{"formula": "SrPtH3", "sg": "#221", "xc": "PBEsol", "volume per atom [Å^3/atom]": 11.0}
{"formula": "delafossite LaCuO2", "sg": "R-3m", "xc": "r2SCAN", "static dielectric constant κ": 12.3}
{"formula": "WMo2Te6", "sg": "#187", "xc": "HSE06+D3", "calculated minimum direct energy gap [eV]": 1.51, "ρ [g/cm3]": 8.84, "energy above the lowest-energy combination of other phases [meV per atom]": 27}
{"formula": "Lu6PtCl10", "sg": "#2", "xc": "r2SCAN+rVV10", "calculated E_P at the smallest direct gap [eV]": 0.43}
{"formula": "YPaAl2C3", "sg": "#10", "xc": "r2SCAN", "volume per atom [Å^3/atom]": 14.3}
{"formula": "PdPtZn6", "sg": "#123", "xc": "r2SCAN", "flat-surface absorptance averaged over the solar spectrum [%]": 34, "plasmonic quality factor −ε_1/ε_2 at 633 nm": 0.23, "reflectance at 633 nm [%]": 61, "T_vis (daylight, 10 nm thick film) [%]": 23}
{"formula": "Li12Zn3Al3Sn2", "sg": "#160", "xc": "r2SCAN", "ρ [g/cm3]": 3.12, "energy above the lowest-energy combination of other phases [meV per atom]": 19, "cohesive energy per atom [eV per atom]": 2.33, "D(E_F) [per eV per atom]": 0.20}
{"formula": "rock-salt InSe", "sg": "Fm-3m", "xc": "r2SCAN+rVV10", "total magnetic moment per atom [Bohr magnetons per atom]": 0.00}
{"formula": "KAu(IO3)4", "sg": "#5", "xc": "r2SCAN", "volume per atom [Å^3/atom]": 16.3}
{"formula": "Rb2KPtH3", "sg": "P4/mmm", "xc": "DD-r2SCANH with spin-orbit coupling", "calculated electronic band gap [eV]": 2.85}
{"formula": "Na3BaMgSn", "sg": "#129", "xc": "r2SCAN", "total magnetic moment per atom [Bohr magnetons per atom]": 0.00}
{"formula": "LiYCl2", "sg": "#194", "xc": "r2SCAN+rVV10", "calculated electronic band gap [eV]": 0.22}
{"formula": "SrZnGe2O6", "sg": "Cm", "xc": "HSE06", "formation energy per atom [eV per atom]": -1.98}
{"formula": "Mg4P2Te", "sg": "#166", "xc": "a calculation of effective masses (r2SCAN on HSE06's structure, without spin-orbit coupling)", "average hole effective mass (r2SCAN) [mₑ]": 0.56, "DOS effective mass of electrons m_de [mₑ]": 0.70, "smallest principal value of the conduction-band effective mass tensor [mₑ]": 0.29, "electron effective mass in the heaviest direction [mₑ]": 0.31, "interband spacing to the next-higher band at the electron band edge [eV]": 0.86, "DOS effective mass m_d* for holes [mₑ]": 1.03}
{"formula": "HfSnO3", "sg": "#148", "xc": "r2SCAN+rVV10", "ρ [g/cm3]": 6.74, "cohesive energy per atom [eV per atom]": 6.50}
{"formula": "Hf3Zr3ReSb2", "sg": "#189", "xc": "r2SCAN", "remark": "the magnetic order is undecided", "total magnetic moment per atom [Bohr magnetons per atom]": 0.03}
{"formula": "KAlGe", "sg": "#129", "xc": "r2SCAN, for the best-conducting or the mean polarisation", "E_pl of the lowest plasmon mode (best-conducting or average polarization) [eV]": 0.67}
{"formula": "BeNH", "sg": "#31", "xc": "r2SCAN", "volume per atom [Å^3/atom]": 8.6}
{"formula": "CsTl4Bi3", "sg": "#166", "xc": "r2SCAN", "formation energy per atom [eV per atom]": -0.10}
{"formula": "Li2SrAl", "sg": "#225", "xc": "PBEsol", "logarithmically averaged phonon energy ħω_log [meV]": 11.7, "clean-limit London penetration depth [nm]": 78, "ξ_clean [nm]": 77, "superconducting gap anisotropy on the Fermi surface [%]": 36, "λ⟨ω²⟩ [meV²]": 283}
{"formula": "TaNS", "sg": "#59", "xc": "r2SCAN", "static dielectric constant κ": 44.5}
{"formula": "Sr7Ti9P4O16", "sg": "#123", "xc": "r2SCAN, from the Fermi surface", "directionally averaged Drude plasma energy [eV]": 2.06}
{"formula": "C15 MgZn2", "xc": "r2SCAN", "formation energy per atom [eV per atom]": -0.15, "expt.": "MgZn2 (P63/mmc): formation enthalpy = -32.7 kJ/mol (298 K, tin solution calorimetry)"}
{"formula": "CuTlInGa3", "sg": "#129", "xc": "PBEsol with the coupling to phonons", "electronic heat capacity coefficient γ_el [mJ/(mol K²)]": 8.57}
{"formula": "ScNbTe2", "sg": "#194", "case": "NM calculation", "xc": "r2SCAN+rVV10", "volume per atom [Å^3/atom]": 22.7}
{"formula": "NbSeBr", "sg": "#160", "xc": "r2SCAN+rVV10", "formation energy per atom [eV per atom]": -1.06}
{"formula": "NaLiNb2O6", "sg": "#146", "xc": "r2SCAN", "calculated minimum direct energy gap [eV]": 3.76}
{"formula": "KTe3", "sg": "#63", "xc": "r2SCAN+rVV10", "volume per atom [Å^3/atom]": 36.2}
{"formula": "CuPt-ordered GaAlAs2", "sg": "R3m", "xc": "an optimally tuned hybrid (PBE-based, with a spin-orbit correction)", "calculated smallest vertical gap minus fundamental gap at the optimally tuned hybrid level [eV]": 0.00}
{"formula": "ThC4", "sg": "C2/m", "case": "compare: mixture", "xc": "PBEsol against the same mixture", "PBEsol decomposition energy ΔE_decomp (compound minus competing-phase mixture) [meV per atom]": 45}
{"formula": "La3GaN", "sg": "#167", "xc": "r2SCAN", "electron-phonon resistivity at 300 K [μΩ·cm]": 63.4}
{"formula": "La3SiBr3", "sg": "#221", "xc": "r2SCAN+rVV10", "total magnetic moment per atom [Bohr magnetons per atom]": 0.00}